Calculated properties

According to PET-OMat-S (machine-learned potential), tetragonal Cd2SSe (P-4m2, no. 115) (+1% uniaxial strain along [100]) has an average volume per atom of 28.1 A^3/atom. At the PET-OMat-S (machine-learned potential) level, CuNiSeTe (R3m) shows an average volume per atom of 17.8 A^3/atom. According to PBE, cubic ScNa3I6 (Fm-3m, no. 225) (at 3 GPa) has an average volume per atom of 36.6 A^3/atom. According to PBEsol, tetragonal Ni12Fe3Mn (P4/mmm, no. 123) (+1.6% biaxial strain in the (001) plane) has an average volume per atom of 10.8 A^3/atom. At the PBE level, Hf4N4SO (Cm) shows an average volume per atom of 20.7 A^3/atom. At the r2SCAN level, orthorhombic NbBiO4 (Cmmm, no. 65) shows an average volume per atom of 14.1 A^3/atom. In experiments on NbBiO4 (P-1), the volume is 13.55 Å³/atom (diffraction). At the PBE+U level, Gd3CoNi (C2/m) shows an average volume per atom of 23.2 A^3/atom. Measurements on it find a volume of 23.03 Å³/atom (296 K, diffraction). According to PBE, rhombohedral HgKBr3 (R3c, no. 161) has an average volume per atom of 34.5 A^3/atom.